DFT results

At the DFT (LDA) level, a sheet of Cs2O shows an ionization energy of 2.08 eV.

According to r²SCAN+rVV10, Si2Ge2SSe7 (Cm) has a calculated band gap of 0.00 eV.

At the DFT (r2SCAN) level, rutile FeF2 (No. 136) ((001)-plane biaxial strain: +1%) shows a largest spin moment on one atom of 3.683 μB, an energy relative to the unstrained cell of 0.587 meV/atom and a mean in-plane stress, positive in tension of 1.241 GPa. In the lab, unstrained FeF2 (P42/mnm) shows an ordered moment of 4 μB (for Fe, 23 K).

According to rSCAN, hexagonal TiMoS4 (No. 187) (under uniaxial strain of -1% in the [1-100] direction) (remark: doubtful) has a density of states within about 0.2 eV of the Fermi level of 0.133 states/eV per atom.

According to PBE+U, monoclinic MgMn3Zn4O8 (No. 8) has a magnetic moment of 0.31 μB per atom.

According to DFT (LDA), WVS4 (P-6m2) (+1% uniaxial strain along [1-100]) has a density of states within about 0.2 eV of the Fermi level of 0.505 states/eV per atom and a largest spin moment on one atom of 0.000 μB.

According to SevenNet-l3i5 (machine-learned potential), LiBiSe3 (R-3c) (remark: doubtful: it relaxed to a cell whose proportions differ from the given one's by over 8%; without LO-TO splitting) has a highest zone-center phonon of 335 cm⁻¹.

According to DFT (r2SCAN), monoclinic TaVO5 (No. 6) (at 4.5 GPa) (remark: doubtful) has a shortest distance from O to its first shell of neighbours of 1.667 Å and a longest distance from O to its first shell of neighbours of 2.107 Å.

According to DFT (PBE), trigonal NbMoN2 (No. 164) has a density of states within about 0.4 eV of the Fermi level of 0.378 states/eV per atom.

According to DFT (r2SCAN), orthorhombic K3Ni2O4 (No. 63) has a magnetic moment of 0.00 μB per atom.

According to SCAN, cubic Cr3GaO (No. 221) has a density of states within about 0.2 eV of the Fermi level of 0.681 states/eV per atom.

At the DFT (PBEsol) level, RuCo2NiSi8 (C2/m) shows a volume of 13.1 Å³ per atom.

At the MACE-MPA-0 (machine-learned potential) level, cubic Ba2NdPaO6 (No. 225) shows a longitudinal speed of sound in a polycrystal of 5.169 km/s, a transverse speed of sound in a polycrystal of 2.703 km/s and an elastic Debye temperature of 340.7 K.

At the DFT (r2SCAN) level, trigonal ordered Ge0.5Si0.5O2 (No. 150) ((0001)-plane biaxial strain: +1%) shows a volume of 17.0 Å³ per atom.

According to DFT (r2SCAN), trigonal RuMo2Si6 (No. 164) (at 1.5 GPa) has a volume of 15.2 Å³ per atom.

According to PET-OMAD-S (machine-learned potential), orthorhombic Ag6ZnSn (No. 25) (+2.4% biaxial (100) strain at constant perpendicular cell length) has an energy relative to the unstrained cell of 12.18 meV/atom and a mean in-plane stress, positive in tension of 4.500 GPa.

According to PET-MAD-S 1.6+D3(BJ) (machine-learned potential), a two-dimensional (2D) nanosheet of In3Al2GaSe6 (under an in-plane biaxial strain of +0.75%) has an energy relative to the unstrained cell of 0.964 meV/atom and a mean in-plane stress, positive in tension of 0.622 N/m.

According to DFT (r2SCAN), monoclinic ordered GeSe0.8Te0.2 (No. 12) (at 0.5 GPa) has a volume of 22.9 Å³ per atom.

At the DFT (PBEsol) level, TaAsO (C2/m) shows a formation energy of -1.17 eV per atom.

At the DFT (PBEsol) level, MgHg4S5 (I-4m2) (on the lattice of CdHg4S5) shows a bulk modulus of 54 GPa.

According to DFT (r2SCAN), cubic SbK3 (Fm-3m) has a volume of 37.8 Å³ per atom. Measurements on it find a volume of 38.29 Å³/atom (diffraction).

According to PBE+U, PtMnFeO4 (Imma) has a magnetic moment of 0.14 μB per atom.

According to DFT (PBEsol), zinc-blende CdS ((001)-plane biaxial strain: -3%) has a density of 4.968 g/cm³, a mean distance to the nearest neighbour of 2.506 Å, a shortest distance from S to its first shell of neighbours of 2.506 Å, a longest distance from S to its first shell of neighbours of 2.506 Å and a strain normal to the (001) plane of 4.303 %. In the lab, unstrained CdS (cubic, F-43m) shows a density of 4.82 g/cm³.

According to DFT (LDA), monoclinic ordered HgI0.25Cl1.75 (No. 6) has an electron effective mass of 0.28 electron masses.

According to GFN1-xTB (tight binding), monoclinic Ga7BP8 (No. 6) (in the Ga7BAs8 lattice) (remark: without LO-TO splitting) has a highest zone-center phonon of 450 cm⁻¹.

According to DFT (PBEsol), trigonal ordered Sn0.25Si0.75 (No. 156) (in the GeSi3 lattice) has a density of states within about 0.2 eV of the Fermi level of 0.124 states/eV per atom.

At the RPBE level, trigonal PbSiCSn (No. 156) shows a volume of 23.7 Å³ per atom.

At the DFT (r2SCAN) level, orthorhombic CoNi4Si10 (No. 71) ((100)-plane biaxial strain: -3%) shows a density of states within about 0.4 eV of the Fermi level of 0.171 states/eV per atom, an energy relative to the unstrained cell of 24.04 meV/atom and a mean in-plane stress, positive in tension of -10.79 GPa.

At the PBE+D3(BJ) level, orthorhombic SiC3 (No. 25) (at 4 GPa) shows a longest distance from C to its first shell of neighbours of 1.664 Å and a change in volume of -7.954 %.

According to DFT (LDA), Y2NiMnO6 (P-6m2) (remark: doubtful) has a density of states within about 0.2 eV of the Fermi level of 0.256 states/eV per atom and a spin polarisation near the Fermi level of 30.15 %.

According to DFT (LDA), monoclinic MgCd4ZnTe6 (No. 8) has an electron effective mass of 0.07 electron masses.

At the EAM (force field) level, rhombohedral Ni2Cu3Al2 (No. 160) ((0001)-plane biaxial strain: -1%) (remark: doubtful: it relaxed to a cell whose proportions differ from the given one's by over 8%) shows a volume of 12.7 Å³ per atom.